DFT results

At the PBE level, EuRb₄Si₂Se₆ in #5 shows a mean atomic volume of 33.4 Å³ per atom. According to r2SCAN, SrMg3Ir2 in P6/mmm has a density ρ of 7.30 g cm⁻³, a crystal binding energy relative to isolated atoms of 3.71 eV/atom and a DOS(E_F) of 0.62 per eV per atom. According to r2SCAN+rVV10, RaSrTe4 in I422 has a net spin moment of 0.00 μB per atom. According to r2SCAN+rVV10, CrKCl₃ in #14 has a calculated minimum direct band gap of 1.50 eV. At the r2SCAN+U level, orthorhombic MnPrO₃ (remark: 4f moments left out) shows a maximum local magnetic moment of 3.37 μ_B, a μ_0M_s of 0.76 T, a magnitude of the spin polarization at the Fermi level of 100 % and an energy of the lowest non-ferromagnetic order relative to the ferromagnetic state of 6.7 meV per magnetic atom. According to r2SCAN+rVV10, AlNaSe₂ in #140 has a G of 16 GPa and a tensile modulus of 42 GPa. At the HSE06 level, KAuI₄ (potassium tetraiodoaurate) in #140 shows a net spin moment of 0.00 μB per atom. According to HSE06, Rb2CdO2 in Pbcn has a calculated bandgap energy of 2.68 eV. According to r2SCAN, HfLu₂N₃Cl in #187 has an ε_∞ (r2SCAN) of 5.61. According to HSE06, Fe3BO6 in Pnma has a ΔH_f of -1.95 eV/atom. In the lab, K2SO4 (Pnma) shows a formation enthalpy of -1437.8 kJ/mol (arcanite, 298 K). At the r2SCAN level, orthorhombic potassium sulfate shows a ΔH_f of -2.05 eV/atom. According to r2SCAN, double perovskite InLiK₂F₆ has a net spin moment of 0.00 μB per atom. At the r2SCAN+U level, InNi₂OF₅ in #109 shows a mean atomic volume of 12.0 Å³ per atom. According to r2SCAN+rVV10, CsC₂N₂I₃ in #59 has a ΔH_f of -0.03 eV/atom. At the r2SCAN level, Sr2LuGaO5 in Ima2 shows a mean atomic volume of 15.0 Å³ per atom. According to r2SCAN, Ta₂LiNaO₆ in #146 (spin-unpolarized) has a density ρ of 6.75 g cm⁻³ and a crystal binding energy relative to isolated atoms of 6.43 eV/atom. According to r2SCAN, alpha-ruthenium tetraphosphide has a ΔH_f of -0.17 eV/atom. According to r2SCAN, Fe₂KRbO₄ in #216 has a density ρ of 3.35 g cm⁻³, a formation energy with respect to competing phases of 110 meV per atom and a crystal binding energy relative to isolated atoms of 4.47 eV/atom. Measurements on KMgF3 (Pm-3m) find a density of 3.188 g/cm³ (cubic perovskite, 293 K, X-ray density). According to PBE, cubic perovskite KMgF3 in Pm-3m has a density ρ of 3.00 g cm⁻³, a formation energy with respect to competing phases of -22 meV per atom and a crystal binding energy relative to isolated atoms of 4.44 eV/atom. According to PBE, ReTaB in #189 has a bulk modulus K of 310 GPa. According to r2SCAN, Pt₂LuGd₂ in #127 has a density ρ of 12.37 g cm⁻³, a formation energy with respect to competing phases of 34 meV per atom, a crystal binding energy relative to isolated atoms of 5.83 eV/atom and a DOS(E_F) of 0.53 per eV per atom. In the lab, Fe2(PO4)Cl (C2/c) shows a volume of 13.54 Å³/atom (diffraction). At the r2SCAN+U level, Fe2(PO4)Cl in I41/a shows a mean atomic volume of 13.4 Å³ per atom. At the r2SCAN level, CuBaAgO₄ in #12 shows a ΔH_f of -1.21 eV/atom. At the PBE level, Ir₈V in #139 shows a ΔH_f of -0.21 eV/atom.